Simulation summary

## Pt2Si (space group I4/mmm)
r2SCAN results
electrical resistivity at 300 K: 4.2 micro-ohm cm
observed: Pt2Si (I4/mmm): resistivity 35.2 μΩ cm (film, 295 K, four-point probe)

## RuAl (space group Pm-3m), on the lattice of RuSi
r2SCAN results
electrical resistivity at 300 K: 5.4 micro-ohm cm
observed: unstrained RuAl (Pm-3m): resistivity 14.3 μΩ cm (polycrystal, 300 K, van der Pauw)

## Mo3Cu (space group Pm-3m)
r2SCAN results
electrical resistivity at 300 K: 10.5 micro-ohm cm

## LaMg2 (space group Fd-3m), on the lattice of LaAl2
PBEsol results
electrical resistivity at 300 K: 40.5 micro-ohm cm

## C15 LaNi2 (space group Fd-3m)
PBEsol results
electrical resistivity at 300 K: 31.2 micro-ohm cm

## ordered Ta0.5Nb0.5N (space group P-3m1)
PBEsol results
electrical resistivity at 300 K: 18.7 micro-ohm cm

## AlB2-type VB2 (space group P6/mmm)
r2SCAN results
electrical resistivity at 300 K: 8.2 micro-ohm cm
observed: resistivity 23 μΩ cm (298 K)

## AlB2-type MgB2 (space group P6/mmm), -1.6% uniaxial strain along [0001]
PBEsol results
electrical resistivity at 300 K: 5.3 micro-ohm cm
observed: unstrained MgB2 (AlB2 type, P6/mmm): resistivity 10 μΩ cm (300 K, clean sample)

## α-Ca
r2SCAN results
electrical resistivity at 300 K: 5.9 micro-ohm cm
observed: resistivity 3.43 μΩ cm (fcc, 273 K)

## ZrW2 (space group Fd-3m), +0.5% biaxial strain in the (110) plane
PBEsol results
electrical resistivity at 300 K: 11.7 micro-ohm cm

## Zr2AlN MAX phase
PBEsol results
electrical resistivity at 300 K: 23.2 micro-ohm cm

## Au (space group I4/mmm)
r2SCAN results
electrical resistivity at 300 K: 2.9 micro-ohm cm
observed: Au (fcc, Fm-3m): resistivity 2.19 μΩ cm (273 K)